{"formula": "tetragonal BiOBr", "case": "(001) biaxial strain, ε = +2.4%", "xc": "r2SCAN meta-GGA", "directionally averaged hole effective mass (harmonic mean) [m0]": 1.193}
{"formula": "BC₂As", "sg": "Pmm2, no. 25", "case": "(100) biaxial strain, ε = +1%", "xc": "GGA-PBEsol", "remark": "without LO-TO splitting", "highest-frequency Γ mode without LO–TO splitting [1/cm]": 932}
{"formula": "hafnium zirconium nitride HfZrN₂", "sg": "P-6m2, no. 187", "xc": "GGA-PBE", "volume per atom [Å³/atom]": 11.9}
{"formula": "Sn₂SSe", "sg": "R-3m, no. 166", "case": "fixed Pb₂SSe cell", "xc": "PET-OMat-S (machine-learned potential)", "second-order elastic constant C44 [GPa]": 28.76, "Poisson's ratio νH in the Hill approximation": 0.247, "longitudinal sound speed in the polycrystalline material [km/s]": 3.529, "polycrystalline shear wave velocity [km/s]": 2.046, "Debye temperature derived from elastic moduli [K]": 221.2}
{"formula": "Al₄TeSeS₂", "case": "nanosheet", "xc": "r2SCAN meta-GGA", "remark": "doubtful", "conduction band minimum below the vacuum level [eV]": 3.80}
{"formula": "strontium aluminum niobium oxide Sr₂AlNbO₆", "sg": "P4/mmm, no. 123", "case": "+0.75% uniaxial deformation along [100]", "xc": "GGA-PBEsol", "volume per atom [Å³/atom]": 12.0}
{"formula": "KScHf2O6", "sg": "Amm2", "case": "at 10 GPa", "xc": "GGA-PBEsol", "directionally averaged hole effective mass (harmonic mean) [m0]": 1.697}
{"formula": "NaLaZr2O6", "sg": "Amm2", "xc": "DFT-LDA", "directionally averaged hole effective mass (harmonic mean) [m0]": 1.460}
{"formula": "vanadium tantalum selenide VTaSe₄", "sg": "P-6m2, no. 187", "case": "(0001) biaxial strain, ε = -2%", "xc": "PBE+D3(BJ)", "volume per atom [Å³/atom]": 19.8}
{"formula": "MoSTe", "sg": "R3m, no. 160", "xc": "DFT-LDA", "incompressibility [GPa]": 66}
{"formula": "ZnV₂P₄O₁₄", "sg": "P-1, no. 2", "xc": "PBEsol+U", "maximum local spin moment [Bohr magnetons]": 1.889}
{"formula": "iron arsenide FeAs", "sg": "P6₃/mmc, no. 194", "case": "initially wurtzite", "xc": "GGA-PBEsol", "remark": "not the ground state", "volume per atom [Å³/atom]": 16.5, "lab value": "FeAs (Pnma): volume 13.81 Å³/atom (diffraction)"}
{"formula": "TlPbI₂Br", "sg": "P4/mmm, no. 123", "xc": "GGA-PBEsol", "volume per atom [Å³/atom]": 44.5}
{"formula": "Si-III", "xc": "GGA-PBEsol", "incompressibility [GPa]": 90, "lab value": "bulk modulus 117 GPa (Si-III (bc8), pressure derivative fixed at 5, compression)"}
{"formula": "manganese tin carbide Mn₃SnC", "sg": "Pm-3m, no. 221", "case": "(111) biaxial strain, ε = +2.4%", "xc": "GGA-PBEsol", "total magnetic moment per atom [μ_B/atom]": 0.64, "lab value": "unstrained Mn3SnC (perovskite, Pm-3m): saturation moment per atom 0.42 μB (ferromagnetic, per Mn atom)"}
{"formula": "BaNi₂PAs", "sg": "P4mm, no. 99", "case": "FM spin arrangement", "xc": "GGA-PBE", "total magnetic moment per atom [μ_B/atom]": 0.10}
{"formula": "Mo₂Nb₂CN₃", "sg": "I4/mmm, no. 139", "case": "10 GPa", "xc": "GGA-PBEsol", "volume per atom [Å³/atom]": 10.0}
{"formula": "BiSb3Se6", "case": "sheet, +0.75% biaxial strain in its plane", "xc": "revPBE", "ionization potential [eV]": 5.40}
{"formula": "tin germanide Sn₃Ge₅", "sg": "Pm, no. 6", "case": "+4.5% shear deformation between [100] and [010]", "xc": "GGA-PBE", "energy difference ΔE with respect to the unstrained lattice [meV atom⁻¹]": 5.504, "shear stress τ [GPa]": 1.401}
{"formula": "intermetallic FeCoPtNi", "sg": "Pmmm, no. 47", "case": "+2% uniaxial deformation along [010]", "xc": "GGA-PBEsol", "density of electronic states g(E) within roughly 0.2 eV on either side of the Fermi level [states/eV per atom]": 0.714, "⟨vF⟩ [10⁵ m/s]": 3.468, "spin polarization near EF [%]": -42.38, "maximum local spin moment [Bohr magnetons]": 2.852, "energy difference ΔE with respect to the unstrained lattice [meV atom⁻¹]": 2.650, "uniaxial stress σ (positive in tension) [GPa]": 3.692}
{"formula": "TiSSe", "case": "nanosheet, fixed SnSSe cell", "xc": "HSE06 hybrid DFT", "remark": "doubtful", "ionization potential [eV]": 6.45}
{"formula": "hafnium niobium selenide HfNbSe₄", "sg": "P2/m, no. 10", "case": "4 GPa", "xc": "DFT-LDA", "density of electronic states g(E) within roughly 0.2 eV on either side of the Fermi level [states/eV per atom]": 0.427}
{"formula": "intermetallic WRh", "sg": "P4/mmm, no. 123", "xc": "PET-MAD-S 1.6 (machine-learned potential)", "remark": "without LO-TO splitting", "highest-frequency Γ mode without LO–TO splitting [1/cm]": 195}
{"formula": "W₃MoS₂Se₆", "sg": "P3m1, no. 156", "case": "(0001) biaxial strain, ε = +0.8%", "xc": "PBE+D3(BJ)", "volume per atom [Å³/atom]": 19.4}